LDA run on Ni2NBr (#115) (remark: doubtful: it includes the strain energy of another functional's geometry) finished: ΔHf = -0.07 eV atom⁻¹
RPBE run on BeHg3S3Se (#160) finished: ΔHf = -0.33 eV atom⁻¹
SevenNet-0 (machine-learned potential) run on trinickel boride (#167) finished: ΔHf = -0.16 eV atom⁻¹; vs measured: Ni3B (orthorhombic, Pnma): formation enthalpy = -88.9 kJ/mol (298 K)
SevenNet-0 (machine-learned potential) run on bismuth oxyselenide (#166) (remark: doubtful: it includes the strain energy of another functional's geometry) finished: ΔHf = -0.77 eV atom⁻¹; vs measured: Bi2O2Se (I4/mmm): formation enthalpy = -437.7 kJ/mol (298 K, temperature dependence of measured decomposition pressure)
r2SCAN run on HfSe2, sheet finished: ΔHf = -1.55 eV atom⁻¹
PW91 run on TaVMo (P3m1) finished: ΔHf = -0.06 eV atom⁻¹
PET-OMat-S (machine-learned potential) run on VPt3SSe7 (#156) (remark: doubtful: it includes the strain energy of another functional's geometry) finished: ΔHf = -0.44 eV atom⁻¹
PBE run on ZrTiH2 (#25) finished: ΔHf = -0.37 eV atom⁻¹